Computed values

1. orthorhombic cerium copper hafnium nitride CeCuHf2N4 [Cmcm, orthorhombic], +2.4% equibiaxial strain in (001): r2SCAN meta-GGA electronic DOS in a window of about ±0.4 eV centered on the Fermi energy 0.354 states/eV per atom, spin polarization ratio near the Fermi energy 76.52 %, highest spin moment of any atom 0.678 μ_B, elastic strain energy 20.23 meV atom⁻¹, average in-plane stress (tensile positive) 10.51 GPa
2. beta-USi2 [P6/mmm], +2% biaxial strain in the (10-10) plane: PET-OMat-S (machine-learned potential) elastic strain energy 7.316 meV atom⁻¹, average in-plane stress (tensile positive) 3.200 GPa
3. tetragonal Ti-Co-Pd compound Ti4CoPd [P4/mmm, tetragonal]: r2SCAN meta-GGA elastic stiffness c13 125.8 GPa, elastic stiffness c33 178.3 GPa, elastic stiffness c44 88.64 GPa, highest spin moment of any atom 1.219 μ_B, νH 0.305, polycrystalline longitudinal sound velocity 5.995 km/s
4. monoclinic Te2SeSO8 [Cm, monoclinic], +0.5% [010] uniaxial strain: HSE06 hybrid DFT calculated Eg (direct) 4.280 eV
5. trigonal HfTaS3Te [P3m1, trigonal]: rev-vdW-DF2 (remark: doubtful) electronic DOS in a window of about ±0.2 eV centered on the Fermi energy 0.535 states/eV per atom
6. tetragonal K3Na2AuO2Te [P-4m2, tetragonal], +2% equibiaxial strain in (001): HSE06 hybrid DFT conduction-band effective mass 1.00 m_e
7. tetragonal magnesium cadmium mercury sulfide MgCd2HgS4 [I-42m, tetragonal], +1.6% [100] uniaxial strain: DFT (PBEsol) conduction-band effective mass 0.14 m_e
8. rhombohedral SiCl3 [R-3, rhombohedral]: HSE06+D3 a 6.417 Å, unit cell dimension c 21.26 Å, theoretical density 1.767 g cm⁻³, mean NN distance 2.028 Å, shortest bond length from Cl to its first coordination sphere 2.028 Å, longest Cl bond length in the first coordination shell 2.028 Å
9. orthorhombic chromium nickel silicide CrNiSi [Pnma, orthorhombic], all spins aligned parallel: r2SCAN meta-GGA highest spin moment of any atom 3.002 μ_B
10. monoclinic Rb2K2AuBr2Cl [P2/m, monoclinic], +3.6% biaxial strain parallel to (001), zero out-of-plane strain: HSE06 hybrid DFT calculated Eg (direct) 3.744 eV, elastic strain energy 7.730 meV atom⁻¹, average in-plane stress (tensile positive) 0.868 GPa
11. Cu2ZnSnS4 [I-42m], +0.75% uniaxial strain along [110]: DFT (PBEsol) cell volume per atom 19.5 Å³ per atom; vs measured: unstrained Cu2ZnSnS4 (I-4): volume 20.02 Å³/atom (293 K, diffraction)
12. Mg2Sn2P3As [C2]: DFT (PBEsol) cell volume per atom 25.5 Å³ per atom
13. monoclinic HfZrS3Se [Pm, monoclinic]: r2SCAN+D3(BJ) (remark: doubtful) conduction-band effective mass 0.65 m_e
14. tetragonal Ta-Ir-Ga compound TaIr3Ga2 [P4/mmm, tetragonal], P = 5 GPa: PET-MAD-S 1.6 (machine-learned potential) bulk modulus B 244 GPa
15. Al5Ag [Pmma]: DFT (PBEsol) electronic DOS in a window of about ±0.4 eV centered on the Fermi energy 0.361 states/eV per atom
16. monoclinic Ni-Rh-Al compound Ni2RhAl5 [P2, monoclinic]: r2SCAN meta-GGA electronic DOS in a window of about ±0.2 eV centered on the Fermi energy 0.316 states/eV per atom